1. orthorhombic dicalcium cuprate (#71): rVV10 theoretical band gap 0.30 eV; vs experiment: band gap = 1.7 eV (electron spectroscopy)
2. zircon-type holmium orthovanadate: r2SCANh volume 13.0 Å³/atom; vs experiment: volume = 12.98 Å³/atom (diffraction)
3. zinc-blende gallium(III) arsenide (#216): PBEsol (remark: without LO-TO splitting) highest zone-center phonon frequency 263 cm-1; vs experiment: highest zone-centre phonon = 269 cm⁻¹ (far-infrared ellipsometry)
4. monazite europium(III) phosphate: HSE06+D3 isotropic shear modulus 66.1 GPa, isotropic Young's modulus 170 GPa, isotropic Poisson's ratio 0.286, elastic constant C11 268 GPa, elastic constant C12 72.5 GPa, elastic constant C13 82.1 GPa; vs experiment: shear modulus = 63 GPa (monazite), Young's modulus = 162 GPa (polycrystal)
5. rock-salt YS (Fm-3m): vdW-DF2 bulk modulus 83 GPa; vs experiment: bulk modulus = 96.95 GPa
6. cubic strontium titanium oxide: PBE+D3 volume 11.9 Å³/atom; vs experiment: volume = 11.85 Å³/atom (diffraction)
7. braunite (Mn7SiO12): LAK lattice constant a 9.522 Å, lattice constant c 18.853 Å; vs experiment: a = 9.427, c = 18.695 Å (diffraction)
8. δ-hafnium mononitride: PET-OMat (a learned potential that was trained on PBE), at its own relaxed structure and not DFT's formation energy -1.75 eV/atom; vs experiment: formation enthalpy = -369.4 kJ/mol (NaCl type)
9. orthorhombic Ag8 Ge1 S6 (#33): r2SCANh theoretical band gap 1.54 eV; vs experiment: band gap = 1.4 eV (single crystal)
10. B20 rhenium monosilicide: BLYP volume 14.5 Å³/atom; vs experiment: volume = 13.61 Å³/atom (diffraction)
11. chalcopyrite AGS, using the r²SCAN-relaxed structure: DD-r2SCANH with spin-orbit coupling theoretical band gap 2.61 eV; vs experiment: band gap = 2.69 eV (chalcopyrite, 300 K, direct)
12. ThCr2Si2-type LaPd2As2: PBE+D3 volume 19.1 Å³/atom
13. monoclinic potassium hydroxide (#14): vdW-DF-cx formation energy -1.39 eV/atom; vs experiment: KOH (P21/m): formation enthalpy = -424.7 kJ/mol (298 K)
14. cubic Ho1 Ir1 (#221): B3LYP formation energy -1.15 eV/atom; vs experiment: formation enthalpy = -161 kJ/mol (298 K, high temperature calorimetry)
15. K2Mn(SO4)2·2H2O (P-1): LDA (remark: in its own antiferromagnetic order) net magnetic moment 0.00 μB/atom
16. TbMnO3 (Pnma): r2SCAN+rVV10 (remark: 4f levels left out) theoretical band gap 0.86 eV; vs experiment: smallest direct gap = 1.7 eV (single crystal, 295 K, ellipsometry)